First-principles data

1. Heusler HfPd2Sn: r²SCAN+D3(BJ)+SOC formation energy per atom -0.7 eV atom⁻¹
2. cubic Ir7Zn in #225: SOGGA (remark: doubtful) electronic DOS in a window of about ±0.2 eV centered on the Fermi energy 0.750 states/eV per atom
3. monoclinic HfSTe in #12: rVV10 atomic volume 28 Å^3/atom
4. TiRhSb in F-43m, on the lattice of TiRhBi: MS2 calculated direct band gap 1.724 eV
5. AlB2-type niobium diboride in #191, +1.2% [11-20]/[0001] shear strain: MACE-MPA-0 (machine-learned potential) energy difference ΔE with respect to the unstrained lattice 1.074 meV atom⁻¹, shear stress component 3.006 GPa
6. tetragonal Pd2Ge in #129: MS0 electronic DOS in a window of about ±0.2 eV centered on the Fermi energy 0.163 states/eV per atom, ΔE (vs. P-62m phase) 60.17 meV atom⁻¹
7. tetragonal Na2KPS4 in #121: r²SCAN D_calc 2.032 g/cc, average nearest-neighbour interatomic distance 2.389 Å, lattice parameter a 7.030 Å, unit-cell edge length c 8.081 Å, avg. NN distance at the K site (8 neighbors) 3.410 Å
8. RuRhPtAl3 in Amm2: r²SCAN maximum distance from Rh to its first-shell neighbors 3.084 Å
9. tetragonal carborundum in #136, -2% [100] uniaxial strain: PET-MAD-S 1.6 (machine-learned potential) energy difference ΔE with respect to the unstrained lattice 4.024 meV atom⁻¹, uniaxial tensile stress (negative in compression) -5.910 GPa
10. AgIrS2 in P-3m1, on the lattice of NaIrS2: GAM (remark: doubtful) average high-frequency dielectric constant 14.59, orientationally averaged refractive index in the long-wavelength limit 3.820
11. cubic TaCr in #221: r²SCAN atomic volume 15 Å^3/atom
12. tetragonal AgAlSnTe4 in #82: LDA calculated direct band gap 0.836 eV
13. Al4GeSiO10 in Amm2: SevenNet-0+D3(BJ) (machine-learned potential) K0 209 GPa
14. trigonal AgCuF6 in #149: LDA+U (remark: doubtful: a missing or small moment may come from starting with too little spin, or none) maximum local spin moment 0.000 μ_B
15. CsInO2 in R-3m: r²SCAN+D4 (remark: without LO-TO splitting) highest phonon wavenumber at q = 0 (without LO–TO splitting) 466 cm⁻¹
16. WSTe in R3m, +2% biaxial strain in the (0001) plane: r²SCAN+rVV10 calculated direct band gap 1.416 eV
17. Si in P21/m, at 8 GPa: rVV10 atomic volume 20 Å^3/atom [experiment: Si (Fd-3m) at ambient pressure: volume 20.02 Å³/atom (298 K, diffraction)]
18. RuCuAl2 in Fm-3m: optB88-vdW atomic volume 14 Å^3/atom
19. monoclinic Ga2SnTe4 in #12: r²SCAN (remark: doubtful: this method may have relaxed the cell to another structure than the given one) electronic DOS in a window of about ±0.2 eV centered on the Fermi energy 0.204 states/eV per atom, Hill shear modulus 10.42 GPa, E_VRH 26.60 GPa
20. tetragonal Ni2AuGa in #123: HSE06 C13 151.1 GPa, C33 238.2 GPa, C44 106.4 GPa, Poisson's ratio (Voigt–Reuss–Hill average) 0.314, polycrystalline longitudinal sound velocity 4.747 km/s, aggregate shear-wave velocity VS 2.471 km/s
21. orthorhombic ordered PbGe0.25Sn0.75 in #38, under biaxial strain of -1.6% in the (010) plane: r²SCAN+SOC electronic DOS in a window of about ±0.2 eV centered on the Fermi energy 0.117 states/eV per atom, energy difference ΔE with respect to the unstrained lattice 3.960 meV atom⁻¹, average in-plane stress (tensile positive) -1.094 GPa
22. tetragonal ordered Ga0.8Al0.2P in #82: mTASK (remark: doubtful) me* 0.31 m0
23. orthorhombic PbGe2Si5 in #25: MACE-MPA-0 (machine-learned potential) lowest zone-center optical phonon frequency (negative if imaginary) 52.82 cm⁻¹
24. rhombohedral PdSnS2 in #166: PET-OMAD-S (machine-learned potential) lowest zone-center optical phonon frequency (negative if imaginary) 99.47 cm⁻¹
25. hexagonal HfNi6Sn in #187: AM05 formation energy per atom -0.3 eV atom⁻¹
26. PtPdSe4 in P21/c: TM calculated direct band gap 0.812 eV
27. CaGeP2 in I-42d: LDA (remark: doubtful: it includes the strain energy of another functional's geometry) formation energy per atom -0.5 eV atom⁻¹
28. MgHgS2 in P-4m2: DD-PBE0 calculated direct band gap 2.128 eV
29. monoclinic Li2ZnIn2Se4S in #8: PET-OMat-S (machine-learned potential) Hill shear modulus 16.93 GPa, E_VRH 43.91 GPa, Poisson's ratio (Voigt–Reuss–Hill average) 0.297, polycrystalline longitudinal sound velocity 3.702 km/s, aggregate shear-wave velocity VS 1.989 km/s, θD from the mean sound velocity 224.7 K
30. FeSi-type ruthenium monosilicide in #198, +1.5% [001] uniaxial strain: GGA-PBEsol (remark: without LO-TO splitting) highest phonon wavenumber at q = 0 (without LO–TO splitting) 447 cm⁻¹
31. In4SbPBi2 in I-4: r²SCAN+SOC calculated VBM–CBM gap 0.0 eV
32. o-hafnium dioxide in #29: DD-RSH-CAM calculated direct band gap 7.296 eV [experiment: HfO2 (monoclinic, P21/c): smallest direct gap 5.61 eV (powder, 300 K, diffuse reflectance)]